DFT results

Compound & Space group & System & Method & Remark & Result & measured \\
\hline
Rb₂TlBaBi₄O₁₂ & #123 & - & r²SCAN+rVV10 & - & mean atomic volume 15 Å3/atom & - \\
PrSiS₃ & #14 & - & HSE06 hybrid DFT & 4f levels left out & calculated smallest direct band-gap energy Eg,dir 3.24 eV & - \\
Sc2Mg4N & P-3m1 & - & r2SCAN meta-GGA & - & B0 60 GPa & - \\
Zr₆S & #22 & wavelength: 633, thickness: 10 & r2SCAN meta-GGA & - & lowest plasma energy Ep over electric-field directions 0.93 eV; ratio of the second-largest to the largest principal plasma energy 1; R at 633 nm 58 %; negative of the ratio of the real to the imaginary part of the permittivity at 633 nm 0.10; CIELAB L* 80; a* (+ red, − green) 1 & - \\
AgCuO2 & C2/m & - & r2SCAN meta-GGA & - & mean atomic volume 12 Å3/atom & AgCuO2 (R-3m): volume = 12.39 Å³/atom (diffraction) \\
BiIn₇Sb₂Te₆ & #5 & - & HSE06 hybrid DFT & - & net magnetic moment μ 0.0 μ_B/atom & - \\
LaAsSe & #62 & temperature: 300 & r²SCAN+rVV10 & - & κL,c(300 K) from DFT (r2SCAN) + phonon BTE 3.07 W/mK & - \\
Ti₅ReOs₄ & #166 & - & phonons alone in r²SCAN, at 300 K & - & electron mean free path λ at 300 K (r2SCAN) 34.4 nm & - \\
Cs₄BeBiAs & #11 & - & r²SCAN+rVV10 & - & volumetric mass density 4.18 g/cm3; energy relative to the most stable decomposition products 52 meV per atom; atomisation energy per atom 2.31 eV atom⁻¹ & - \\
PdTc₂O₈ & #81 & - & vdW-DF3-opt2 & - & volumetric mass density 3.90 g/cm3; energy relative to the most stable decomposition products 18 meV per atom & - \\
CoNi₂Ga₂Ge & #38 & spin-orbit: if heavy & r2SCAN meta-GGA & - & electrical resistivity due to phonon scattering at 300 K in the direction of highest conductivity (r²SCAN plus any spin-orbit coupling correction) 2.64 μΩ-cm; resistivity anisotropy ρ_max/ρ_min (r2SCAN, with any spin-orbit correction) 14.48; phonon contribution to the resistivity at 77 K from Ziman's formula with the r2SCAN functional and any spin-orbit coupling (SOC) correction 0.97 μΩ-cm; d ln ρe-ph/dT at T = 300 K (r2SCAN, SOC-corrected where applicable) 0.368 % per K; r2SCAN Drude scattering time τ of electrons at 300 K, including any SOC correction 26.0 fs; Drude plasma frequency from r2SCAN, SOC-corrected where applicable 5.26 eV & - \\
Cu₂Au & #65 & (010) surface & r2SCAN meta-GGA & - & vacuum work function 4.8 eV & - \\
Cs₄HgCdSn₂ & #51 & - & r²SCAN+rVV10 & - & mean atomic volume 45 Å3/atom & - \\
AgBiSnSeS₂ & #156 & - & r²SCAN+rVV10 & - & volumetric mass density 6.77 g/cm3; energy relative to the most stable decomposition products 49 meV per atom; atomisation energy per atom 3.36 eV atom⁻¹ & - \\
GaV₄N₃ & #194 & - & r2SCAN meta-GGA & - & formation energy from the elements -1.0 eV atom⁻¹ & - \\
Pt₃HfS₈ & #164 & - & r²SCAN+rVV10 & - & formation energy from the elements -0.7 eV atom⁻¹ & - \\